| formula | symmetry | system | theory | remark | result | experiment |
|---|---|---|---|---|---|---|
| ZrSiC2 | R3m | - | SCAN | doubtful: it includes the strain energy of another functional's geometry | formation energy per atom -0.08 eV atom⁻¹ | - |
| Na3LiCl4 | Pm-3m | - | PET-OMAD-S (machine-learned potential) | - | V/N 20.8 Å³ per atom | - |
| face-centered cubic lithium metal | - | - | GGA-PBEsol | - | electronic density of states near the Fermi level (within about 0.2 eV) 0.497 states/eV per atom; Fermi velocity averaged over the Fermi surface 7.953 10⁵ m/s; polarization-averaged intraband plasma energy 6.637 eV; direction-averaged resistivity scaling figure of merit (ρ_0λ) 9.417 10⁻¹⁶ Ω m² | Li (Im-3m): plasma energy 6.4 eV (Drude fit to optical data) |
| KLaO2 | R-3m | - | DFT-LDA | - | calculated minimum direct band gap 3.598 eV | - |
| Ti2CSn MAX phase | - | +1% [0001] uniaxial strain | DFT-LDA | - | electronic density of states near the Fermi level (within about 0.2 eV) 0.459 states/eV per atom; strain-induced change in total energy 1.046 meV atom⁻¹; uniaxial tensile stress (negative in compression) 2.451 GPa | - |
| L12 ZrIr3 | Pm-3m | +3% biaxial strain in the (001) plane, other dimensions held | GGA-PBEsol | - | average nearest-neighbor distance 2.823 angstrom; minimum first-shell distance around Zr 2.823 angstrom; maximum distance from Zr to its first-shell neighbors 2.865 angstrom | - |
| zinc-blende SiGe | F-43m | - | PET-OMAD-S (machine-learned potential) | - | arithmetic mean of the Voigt and Reuss shear moduli 46.46 GPa; VRH Young's modulus 115.9 GPa; Γ-point frequency of the computational cell's topmost phonon branch 402.7 1/cm; ΔH_mix from the Fd-3m end members Ge and Si 11.05 meV atom⁻¹; Poisson's ratio ν_H in the Hill approximation 0.248; isotropic aggregate V_P 5.928 km/s | - |
| Cu2O (copper(I) oxide) | Pn-3m | +0.5% [001] uniaxial strain | GGA-PBEsol | without LO-TO splitting | highest phonon wavenumber at q = 0 (without LO–TO splitting) 656 1/cm | unstrained Cu2O (Pn-3m): highest zone-centre phonon 79 meV, or 637 cm⁻¹ (Γ4- (Γ15-) mode) |
| wurtzite AlN | P63mc | -0.75% biaxial strain in the (0001) plane | AM05 | - | calculated VBM–CBM gap 4.40 eV | unstrained AlN (hexagonal, P63mc): band gap 6.28 eV (0 K) |
| B1 strontium selenide | - | - | PBE+D3(BJ) | - | V/N 30.5 Å³ per atom | volume 30.23 Å³/atom (diffraction) |
| alpha-tungsten carbide | - | +1.2% [0001] uniaxial strain | r²SCAN | - | electrical resistivity at 300 K 13.1 μΩ-cm | unstrained WC (hexagonal, P-6m2): resistivity 20 μΩ cm (293 K) |
| WC-type niobium nitride | - | - | GGA-PBEsol | - | V/N 10.7 Å³ per atom | volume 10.44 Å³/atom (diffraction) |
| rutile rhodium dioxide | - | at 1.5 GPa | GGA-PBEsol | - | lattice parameter along the a axis 4.456 angstrom; lattice constant c 3.075 angstrom; ρ 7.337 g/cm³; average nearest-neighbor distance 1.935 angstrom; minimum first-shell distance around Rh 1.935 angstrom; maximum distance from Rh to its first-shell neighbors 1.960 angstrom | RhO2 (P42/mnm) at ambient pressure: density 7.2 g/cm³; RhO2 (rutile, P42/mnm) at ambient pressure: a = 4.489, c = 3.09 Å |
| alpha-lithium magnesium nitride | F-43m | - | r²SCAN+D3(BJ) | - | formation energy per atom -0.83 eV atom⁻¹ | - |
| MgCdS2 | P-4m2 | - | PBEsol+D3 | - | V/N 23.0 Å³ per atom | - |
| LaNi2Si2 | I4/mmm | with the lattice vectors of LaNi2P2 | GGA-PBEsol | - | average nearest-neighbor distance 2.439 angstrom; average distance from the Si site to its 5 nearest neighbors 2.323 angstrom | - |
| AgNCO | R3m | - | GW (G0W0@PBE) | - | calculated VBM–CBM gap 3.67 eV | - |
| AlB2-type scandium diboride | P6/mmm | at 6 GPa | GGA-PBEsol | - | electrical resistivity at 300 K 7.1 μΩ-cm | ScB2 (P6/mmm) at ambient pressure: resistivity 55 μΩ cm (293 K, approximate, read from a figure) |
| InTe (indium monotelluride) | Fm-3m | at 1.5 GPa | WC+SOC | - | electronic density of states near the Fermi level (within about 0.2 eV) 0.454 states/eV per atom; Fermi velocity averaged over the Fermi surface 10.17 10⁵ m/s | - |
| Hf2Pd | I4/mmm | +0.5% equibiaxial strain in (001) | SevenNet-0 (machine-learned potential) | - | strain-induced change in total energy 0.379 meV atom⁻¹; half-trace of the in-plane stress tensor (compression negative) 0.623 GPa | - |
| Y2HfB6 | R-3m | - | r²SCAN | doubtful: it includes the strain energy of another functional's geometry | formation energy per atom -0.74 eV atom⁻¹ | - |
| AlB2-type yttrium diboride | - | at 12 GPa | GGA-PBEsol | - | 300 K lattice-scattering resistivity in the basal plane 10.67 μΩ-cm; phonon-induced electrical resistivity in the c direction at 300 K 13.82 μΩ-cm; λ_e-ph 0.375; average distance an electron travels between collisions at 300 K 10.99 nm | YB2 (P6/mmm) at ambient pressure: resistivity 39 μΩ cm (single crystal, in the basal plane, 293 K), resistivity 39 μΩ cm (298 K) |
| delafossite copper gallium oxide | - | +2% equibiaxial strain in (0001) | GGA-PBEsol | - | ε_⊥ (normal to the (0001) plane) -0.863 % | - |
| Zn2TeSe | P-4m2 | - | vdW-DF-cx | - | calculated VBM–CBM gap 1.01 eV | ZnSe0.5Te0.5 (alloy, F-43m): band gap 2.3 eV |